carborundum in Pmm2, No. 25, (010)-plane biaxial strain: +1.2%
functional: SevenNet-0 (machine-learned potential)
average volume per atom: 11.0 Å³ per atom
experiment: unstrained SiC (24-layer polytype, R3m): volume = 10.37 Å³/atom (diffraction)

scandium monosulphide in Fm-3m, No. 225, cell parameters taken from SmS
functional: revPBE
electronic DOS in a window of about ±0.2 eV centered on the Fermi energy: 0.827 states/eV per atom
mean magnitude of the group velocity on the Fermi surface: 5.033 10⁵ m/s

tetragonal lead titanium oxide in P4mm, No. 99, (001)-plane biaxial strain: +1%
functional: PBEsol
strain energy per atom: 1.339 meV atom⁻¹
average in-plane stress (tensile positive): 1.711 GPa

ScGaAl$_{2}$As$_{4}$ in P4/mmm, No. 123
functional: r²SCAN
average volume per atom: 19.1 Å³ per atom

cubic calcium zirconium oxide
functional: rigid-ion Morse (force field)
average volume per atom: 14.0 Å³ per atom
experiment: volume = 12.99 Å³/atom (diffraction)

ordered Hf$_{0.5}$Zr$_{0.5}$O$_{2}$ in P-4m2, No. 115, (110)-plane biaxial strain: -0.8%
functional: PET-OMAD-S (machine-learned potential)
average volume per atom: 10.8 Å³ per atom

BVCSi in R3m
functional: PET-MAD-S 1.6 (machine-learned potential)
remark: doubtful: it includes the strain energy of another functional's geometry
E$_{f}$: 0.07 eV atom⁻¹

CuBiF$_{4}$ in R-3m, No. 166, under 10 GPa
functional: LAK
remark: doubtful
electron effective mass: 1.11 m_0

Ag$_{3}$In$_{4}$ in I4/mmm, No. 139
functional: PET-OMAD-S (machine-learned potential)
E$_{f}$: 0.01 eV atom⁻¹

SnGeSiN$_{4}$ in Pm, No. 6, (001)-plane biaxial strain: -2%
functional: PBE
average in-plane stress (tensile positive): -5.891 GPa

Ge5Si11 in Pm
functional: MACE-MPA-0 (machine-learned potential)
average volume per atom: 21.2 Å³ per atom

Mo3ReTe8 in Pmm2
functional: optB88-vdW
electronic DOS in a window of about ±0.4 eV centered on the Fermi energy: 0.274 states/eV per atom

BaSrHf2O6 in Cmmm
functional: PBE0
theoretical band gap: 5.91 eV

Ti5Nb5Ge6 in Amm2, +1.2% uniaxial strain along [100]
functional: PBEsol
a-axis lattice constant: 5.325 Å
length of lattice vector b: 13.09 Å
unit cell dimension c: 7.596 Å
volumetric mass density: 7.148 g/cm³
average nearest-neighbor distance ⟨d$_{NN}$⟩: 2.586 Å
minimum distance from Ge to its nearest neighbors: 2.550 Å

Pb$_{2}$HfSnO$_{6}$ in I4mm, No. 107
functional: PBEsol
electron effective mass: 0.32 m_0

BaTeF$_{6}$ in Fdd2, No. 43, -2% strain applied along the [010] axis
functional: r²SCAN
strain energy per atom: 2.032 meV atom⁻¹
uniaxial stress σ (positive in tension): -1.698 GPa

Mo$_{2}$CoNi$_{2}$ in I4mm, No. 107, cell parameters taken from Fe$_{2}$CoNi$_{2}$
functional: PBEsol
electronic DOS in a window of about ±0.2 eV centered on the Fermi energy: 0.962 states/eV per atom
spin polarisation in the vicinity of the Fermi level: -46.37 %
maximum spin magnetic moment on a single atom: 1.012 μ_B

Zr$_{3}$V$_{2}$CN$_{4}$ in R-3m, No. 166, cell parameters taken from Ti$_{3}$V$_{2}$CN$_{4}$
functional: LDA
electronic DOS in a window of about ±0.2 eV centered on the Fermi energy: 0.363 states/eV per atom

InTaC$_{2}$ in P6$_{3}$mc, No. 186, cell parameters taken from InVC$_{2}$
functional: PET-OMat-S+D3(BJ) (machine-learned potential)
remark: without LO-TO splitting
maximum zone-center phonon frequency (no LO-TO splitting): 891 cm-1

CO2 in P3221
functional: MACE-MPA-0 (machine-learned potential)
energy difference ΔE with respect to the P6222 phase: -188.5 meV atom⁻¹

Au$_{2}$Ge$_{2}$Te$_{5}$ in P-3m1, No. 164
functional: PW91
remark: doubtful
electronic DOS in a window of about ±0.2 eV centered on the Fermi energy: 0.414 states/eV per atom

Ba$_{2}$TiSnO$_{6}$ in P4mm, No. 99, (001)-plane biaxial strain: +0.5%
functional: PBE
strain component in the direction normal to (001): -0.444 %

MgZn$_{2}$O$_{3}$ in Cm, No. 8, (001)-plane biaxial strain: -0.75%
functional: rigid-ion Morse (force field)
average volume per atom: 11.7 Å³ per atom

Y$_{3}$ScCu$_{4}$ in Im-3m, No. 229, (001)-plane biaxial strain: +3%
functional: PBEsol
remark: doubtful: the k-mesh, or the interpolation on it, may be too coarse
electronic DOS in a window of about ±0.2 eV centered on the Fermi energy: 0.664 states/eV per atom